Computed values

Compound  Space group  experiment  Theory  Remark  Result
orthorhombic SbO$_{5}$P  Fddd  -  hybrid DFT (HSE06)  -  calculated direct band gap 4.47 eV; calculated E$_{g}$^SOC 4.47 eV; calculated minimum direct band gap with spin-orbit coupling 4.47 eV
C18S2F10  P-1  -  hybrid DFT (HSE06)  -  calculated direct band gap 2.89 eV; calculated E$_{g}$^SOC 2.88 eV
triclinic C$_{14}$H$_{15}$BrO$_{4}$S  P$\bar{1}$  -  hybrid DFT (HSE06)  -  calculated direct band gap 4.56 eV; calculated E$_{g}$^SOC 4.50 eV
Li3CrO4  Pc  -  r²SCAN+U  -  calculated direct band gap 0.69 eV
cubic perovskite lanthanum gallate  -  LaGaO3 (Pnma): band gap = 4.4 eV; LaGaO3 (orthorhombic perovskite, Pnma): band gap = 4.4 eV  GW (G0W0 from r²SCAN)  -  calculated direct band gap 5.38 eV; Z factor at the valence band edge 0.77; Z$_{CBM}$ 0.84; calculated E$_{g}$^SOC 5.03 eV; calculated minimum direct band gap with spin-orbit coupling 5.33 eV
trigonal silver chromium diselenide (AgCrSe$_{2}$)  P$\bar{3}$m1  AgCrSe2 (R3m): smallest direct gap = 0.84 eV (film, 100 nm, optical absorption edge)  hybrid DFT (HSE06)  -  calculated direct band gap 1.01 eV
cubic CsBC$_{3}$BrF$_{9}$  P2$_{1}$3  -  hybrid DFT (HSE06)  -  calculated direct band gap 7.64 eV; calculated E$_{g}$^SOC 7.47 eV; calculated minimum direct band gap with spin-orbit coupling 7.51 eV
Zn5MnO4(BO3)2  Pmc21  -  hybrid DFT (HSE06)  -  calculated direct band gap 0.19 eV
MgIrTlH6  P312  -  hybrid DFT (HSE06)  -  calculated direct band gap 3.44 eV; calculated E$_{g}$^SOC 2.18 eV; calculated minimum direct band gap with spin-orbit coupling 2.91 eV
Co8O2(AsO6)(AsO4)2  C2/m  -  hybrid DFT (HSE06)  -  calculated direct band gap 0.38 eV
orthorhombic CdPmCsTe$_{3}$  Cmcm  -  hybrid DFT (HSE06)  4f levels left out  calculated direct band gap 2.22 eV; calculated E$_{g}$^SOC 1.91 eV; calculated minimum direct band gap with spin-orbit coupling 1.98 eV
monoclinic AlKS$_{2}$  C2/c  -  hybrid DFT (HSE06)  -  calculated direct band gap 4.59 eV; calculated E$_{g}$^SOC 4.59 eV
rhombohedral Dy$_{2}$GeAt$_{2}$  R$\bar{3}$m  -  hybrid DFT (HSE06)  4f levels left out  calculated direct band gap 0.94 eV
rhombohedral PaHTeBr  R3m  -  hybrid DFT (HSE06)  -  calculated direct band gap 1.97 eV
CuRhGeS4  Imma  -  hybrid DFT (HSE06)  -  calculated direct band gap 1.29 eV; calculated E$_{g}$^SOC 1.22 eV
monoclinic AgBr$_{2}$Cl$_{6}$  C2/c  -  hybrid DFT (HSE06)  -  calculated direct band gap 1.38 eV